{"compound": "Ta2NiTe5", "system": "isolated sheet", "method": "PBEsol", "remark": "doubtful", "D(E) averaged from about 0.2 eV below to about 0.2 eV above E_F [states/eV per atom]": 0.243}
{"compound": "Al2CS", "space_group": "R3m", "system": "-3% biaxial strain in the (0001) plane, other dimensions held", "method": "r2SCAN+D3(BJ)", "calculated minimum direct energy gap [eV]": 2.045}
{"compound": "Sb2S3", "system": "sheet, +4.8% uniaxial strain along a shortest lattice vector, other dimensions held", "method": "PBE", "electron affinity χ [eV]": 5.58}
{"compound": "RhCu5Al2", "space_group": "R-3m, no. 166", "method": "PBE", "V/N [Å3/atom]": 12.8}
{"compound": "hcp rhenium", "system": "biaxially strained by +1.5% in the (0001) plane, cell otherwise fixed", "method": "PBEsol", "remark": "doubtful", "mean Fermi speed [10⁵ m/s]": 4.750}
{"compound": "In2GaAl2As5", "space_group": "R3m", "system": "-2% biaxial strain in the (11-20) plane", "method": "PBEsol", "length of lattice vector a [Å]": 4.083, "cell parameter along the c axis [Å]": 49.61, "D_calc [g/cm^3]": 4.979, "mean distance to the closest neighbouring atom [Å]": 2.458, "shortest Ga–neighbor distance in the first coordination shell [Å]": 2.414, "first-shell Ga bond distance (max.) [Å]": 2.498}
{"compound": "Fe4Co", "space_group": "Fmmm", "system": "+1% uniaxial strain along [010]", "method": "MACE-MPA-0 (machine-learned potential)", "V/N [Å3/atom]": 11.8}
{"compound": "C40 tungsten silicide", "system": "+0.8% equibiaxial strain in (0001)", "method": "HSEsol", "calculated E_gap [eV]": 0.45, "measured": "WSi2 (hexagonal, P6222): band gap 0.4 eV (film, thermal gap from intrinsic region above 800 K, metastable phase, sheet resistivity vs temperature)"}
{"compound": "TaLiS2", "space_group": "P63/mmc, no. 194", "method": "PBE", "V/N [Å3/atom]": 18.8}
{"compound": "ordered Hg0.5Cd0.5Se", "space_group": "P3m1, no. 156", "method": "PET-OMat-S (machine-learned potential)", "V/N [Å3/atom]": 30.4}
{"compound": "ordered Hf0.5Ti0.5S2", "space_group": "I-4m2, no. 119", "system": "+1% equibiaxial strain in (100)", "method": "HSEsol", "calculated minimum direct energy gap [eV]": 0.964}
{"compound": "WSeTe", "space_group": "R3m", "method": "HSE06", "calculated E_gap [eV]": 1.15}
{"compound": "V4TlMn3O12", "space_group": "Im-3, no. 204", "method": "r2SCAN", "magnetic moment [μB per atom]": 0.90}
{"compound": "GeO2 (germanium(IV) oxide)", "space_group": "Cc, no. 9", "system": "-1.5% equibiaxial strain in (001)", "method": "HSE06@PBE", "calculated E_gap [eV]": 5.22, "measured": "unstrained GeO2 (rutile, P42/mnm): band gap 4.68 eV (10 K, optical absorption)"}
{"compound": "Al4TeSe2S", "space_group": "P3m1", "method": "PBE+D3", "effective mass of electrons [m₀]": 0.65}
{"compound": "ordered Mg0.5Zn0.5O", "space_group": "R-3m, no. 166", "system": "-3% equibiaxial strain in (0001)", "method": "r2SCAN", "E(ε) − E(0) [meV per atom]": 22.28, "mean in-plane stress σ_∥ (positive = tensile) [GPa]": -12.92}